First-principles data

| Formula | Space group | System | Theory | Remark | Result | experimental value |
|---|---|---|---|---|---|---|
| Sr4YSc7O16 | Pm, no. 6 | at p = 4 GPa | PET-OMAD-S (machine-learned potential) | - | atomic volume 12 Å3/atom | - |
| Zr6NiGa2 | P-62m | at 6 GPa | HSE06 | - | lowest zone-centre optic mode frequency (negative when imaginary) 111.2 cm^-1 | - |
| CaY2Pt2Au | I4mm | - | r²SCAN | - | mass per unit volume 10.18 g/cc; ⟨dNN⟩ 2.978 angstrom; a 4.962 angstrom; c 21.33 angstrom; average bond length from Au to its 13 closest atoms 3.226 angstrom; average bond length from Pt to its 13 closest atoms 3.216 angstrom | - |
| ordered In0.25Ga0.75P0.5Sb0.5 | P3m1, no. 156 | +1.5% (0001) biaxial strain | PET-OMat-S (machine-learned potential) | without LO-TO splitting | highest phonon wavenumber at q = 0 (without LO–TO splitting) 326 cm^-1 | - |
| GaB2NAs2 | P3m1, no. 156 | - | r²SCAN | - | lowest zone-centre optic mode frequency (negative when imaginary) 111.0 cm^-1; direction-averaged lattice contribution to the thermal conductivity at 300 K 119.1 W m⁻¹ K⁻¹; basal-plane (⊥ c) lattice thermal conductivity at T = 300 K 136.5 W m⁻¹ K⁻¹; lattice thermal conductivity κL along c at 300 K 84.33 W m⁻¹ K⁻¹; Tr(κL)/3 at 300 K with zero isotopic mass variance 132.8 W m⁻¹ K⁻¹ | - |
| KNa2As | Pmmn, no. 59 | - | PET-OMat-S (machine-learned potential) | - | B0 15 GPa | - |
| WMoRu5Rh | Amm2, no. 38 | - | HSE06 | - | D(E) averaged from about 0.2 eV below to about 0.2 eV above EF 0.561 states/eV per atom | - |
| HfTa2Pt2S10 | C2/m, no. 12 | -1.5% (100) biaxial strain | r²SCAN+D3(BJ) | - | largest Pt–ligand distance in the first coordination shell 2.413 angstrom; out-of-plane strain normal to (100) 1.744 % | - |
| AgIn5Se8 | P-42m, no. 111 | - | PET-MAD-S 1.6 (machine-learned potential) | - | atomic volume 29 Å3/atom | volume 27.86 Å³/atom (diffraction) |
| CdSnSe2 | P4/mmm, no. 123 | - | PBEsol | - | atomic volume 24 Å3/atom | - |
| YHBr2 | P63/mmc, no. 194 | -1.2% (0001) biaxial strain | rVV10 | - | energy relative to the unstrained structure 2.413 meV/atom; mean biaxial stress (tension positive) -1.471 GPa | - |
| Sr3VPO8 | R3m, no. 160 | - | r²SCAN+D3(BJ)-ATM | - | atomic volume 13 Å3/atom | - |
| Ga2Al3P3As2 | R3m | +1% biaxial strain in the (0001) plane | PBEsol | without LO-TO splitting | highest phonon wavenumber at q = 0 (without LO–TO splitting) 441 cm^-1 | - |
| ScCo2Ag | P4/mmm, no. 123 | - | r²SCAN+SOC | - | D(E) averaged from about 0.2 eV below to about 0.2 eV above EF 0.533 states/eV per atom; largest atomic spin magnetic moment 1.308 μ_B; largest absolute orbital contribution to an atom's magnetic moment 0.076 μ_B | - |
| CaCo3ZnAl | P2/m, no. 10 | - | PBEsol+DMFT | - | maximum PM-phase persistent d-shell moment 0.746 μ_B; instantaneous d-shell moment (maximum over sites) 1.518 μ_B; effective mass enhancement 2.534 | - |
| Sr2HfS4 | I4/mmm, no. 139 | - | PBEsol | without LO-TO splitting | highest phonon wavenumber at q = 0 (without LO–TO splitting) 403 cm^-1 | - |
| ScLiS2 | P3m1, no. 156 | - | HISS+SOC | - | atomic volume 19 Å3/atom | - |
| Zr6Cr3Ir2Pt | Cmmm, no. 65 | - | TM | - | net spin moment 0.2 μB per atom | - |
| In4AlGaAs4Sb2 | P1, no. 1 | - | r²SCAN | - | lowest zone-centre optic mode frequency (negative when imaginary) 43.49 cm^-1 | - |
| Nb3AsP2 | P-6m2, no. 187 | - | HSE06 | - | E_f -1.1 eV per atom | - |
| anatase titanium dioxide | - | +2% (100) biaxial strain | PBEsol | without LO-TO splitting | highest phonon wavenumber at q = 0 (without LO–TO splitting) 632 cm^-1 | unstrained TiO2 (anatase, I41/amd): highest zone-centre phonon 639 cm⁻¹ (powder, Raman) |
| PdCu2Ga | P4/mmm | - | HSE06 | - | elastic-constant Debye temperature TD 306.5 K | - |
| CaSn2Se3 | Immm, no. 71 | +0.75% [001]/[010] shear strain | PET-OMat-S+D3(BJ) (machine-learned potential) | without LO-TO splitting | highest phonon wavenumber at q = 0 (without LO–TO splitting) 192 cm^-1 | - |
| Zn2SnSiSbP3 | P1 | - | r²SCAN | - | lowest zone-centre optic mode frequency (negative when imaginary) 80.09 cm^-1 | - |